Calculated properties

CaSrO4 in I422, +3% uniaxial strain along [001] | CHGNet 0.3.0 (machine-learned potential) (remark: without LO-TO splitting) | highest phonon wavenumber at q = 0 (without LO–TO splitting) 827 cm^-1
B2 NiGa in No. 221, ε_biax = -3% in the (110) plane | SevenNet-0 (machine-learned potential) (remark: without LO-TO splitting) | highest phonon wavenumber at q = 0 (without LO–TO splitting) 255 cm^-1
NbO2 in P-3m1 | PBE+D3(BJ) (remark: without LO-TO splitting) | highest phonon wavenumber at q = 0 (without LO–TO splitting) 564 cm^-1
PtCo₃GeSi₃ in No. 146 | PET-OMat-S (machine-learned potential) (remark: without LO-TO splitting) | highest phonon wavenumber at q = 0 (without LO–TO splitting) 380 cm^-1
Ga₂TeSe in No. 160 | LDA (remark: without LO-TO splitting) | highest phonon wavenumber at q = 0 (without LO–TO splitting) 299 cm^-1
ZnCuIn₄O₈ in No. 216 | MACE-MPA-0 (machine-learned potential) (remark: without LO-TO splitting) | highest phonon wavenumber at q = 0 (without LO–TO splitting) 551 cm^-1
TiNi6Ge3Si3 in P-6m2 | PET-OMat-S (machine-learned potential) (remark: without LO-TO splitting) | highest phonon wavenumber at q = 0 (without LO–TO splitting) 412 cm^-1
rammelsbergite (nickel diarsenide), +3.6% [010] uniaxial strain, lateral dimensions fixed | PET-OMat-S (machine-learned potential) (remark: without LO-TO splitting) | highest phonon wavenumber at q = 0 (without LO–TO splitting) 258 cm^-1
RhAl2Ni in P3m1 | PET-OMat-S (machine-learned potential) (remark: without LO-TO splitting) | highest phonon wavenumber at q = 0 (without LO–TO splitting) 414 cm^-1
CuPt-ordered InGaAs2 in R3m | revPBE+D3(BJ) (remark: without LO-TO splitting) | highest phonon wavenumber at q = 0 (without LO–TO splitting) 255 cm^-1
hexagonal molybdenum disilicide, ε_biax = +1.2% in the (0001) plane | PET-OMAD-S (machine-learned potential) (remark: without LO-TO splitting) | highest phonon wavenumber at q = 0 (without LO–TO splitting) 406 cm^-1 [experiment: unstrained MoSi2 (I4/mmm): highest zone-centre phonon 440 cm⁻¹ (Raman scattering)]
omeiite (OsAs₂) in No. 58 | r2SCAN (remark: without LO-TO splitting) | highest phonon wavenumber at q = 0 (without LO–TO splitting) 324 cm^-1